Simulation summary

RuSi2 (space group Fm-3m), on the lattice of NiSi2 by DFT (PBE) (remark: without LO-TO splitting) -> highest phonon wavenumber at q = 0 (without LO–TO splitting) 348 cm^-1
YTl₂GaSe₄ (space group P2/m, monoclinic), on the lattice of ScTl2GaSe4 by DFT (PBE) -> density of states within about 0.2 eV of the Fermi energy 0.095 states/eV per atom
ordered SrZr₀.₅Ti₀.₅O₃ (space group P4/mmm, tetragonal) by r2SCAN meta-GGA -> crystallographic density Dx 5.190 g cm⁻³, mean NN distance 2.151 Å, a-axis length 5.688 Å, cell parameter along the c axis 4.058 Å, mean Zr-site bond distance (CN = 6) 2.060 Å
NiO (space group Fm-3m, cubic), +1.5% biaxial strain in the (001) plane by rev-vdW-DF2 (remark: not the ground state) -> crystallographic density Dx 6.822 g cm⁻³, mean NN distance 2.047 Å, minimum first-shell distance around Ni 2.047 Å, distance from Ni to its farthest first-shell neighbor 2.107 Å, relative change in the (001) interplanar spacing -1.393 % [measured: unstrained NiO (cubic, Fm-3m): density 6.67 g/cm³ (298 K)]
ordered Sn₀.₅Ge₀.₂₅Si₀.₂₅ (space group R3m, rhombohedral), +2.4% biaxial strain in the (0001) plane by DFT (PBE) -> relative change in the (0001) interplanar spacing -1.074 %
SrGaNO₂ (space group P4/mmm, tetragonal) by PET-OMat-S (machine-learned potential) -> Voigt–Reuss–Hill shear modulus 37.07 GPa, Hill-averaged Young's modulus 100.6 GPa, single-crystal elastic constant C11 183.2 GPa, single-crystal elastic constant C12 79.44 GPa, single-crystal elastic constant C13 72.89 GPa, single-crystal elastic constant C33 240.3 GPa
Ga2AlAs3 (space group Cm) by HSE06@PBE -> calculated VBM–CBM gap 1.23 eV
fcc Ag by DFT-LDA (remark: doubtful) -> density of states within about 0.2 eV of the Fermi energy 0.263 states/eV per atom
Bi₂CdO₄ (space group I4/mmm, tetragonal), at 4 GPa by DFT (PBEsol) -> V/N 14.5 Å3/atom [measured: Bi2CdO4 (I41/amd) at ambient pressure: volume 17.49 Å³/atom (293 K, diffraction)]
Ba3ZrSn2O9 (space group P4/mmm), +0.5% uniaxial strain along [001] by PET-OMat-S+D3(BJ) (machine-learned potential) -> V/N 14.6 Å3/atom
Li₂H₂OSe (space group Pm, monoclinic) by DFT-LDA -> electron effective mass 0.32 m_0
HfNiSi₂ (space group Pmn2₁, orthorhombic), +1.5% biaxial strain in the (001) plane by DFT (PBEsol) -> density of states within about 0.2 eV of the Fermi energy 0.296 states/eV per atom, strain energy per atom 5.863 meV/atom, average in-plane stress (tensile positive) 4.478 GPa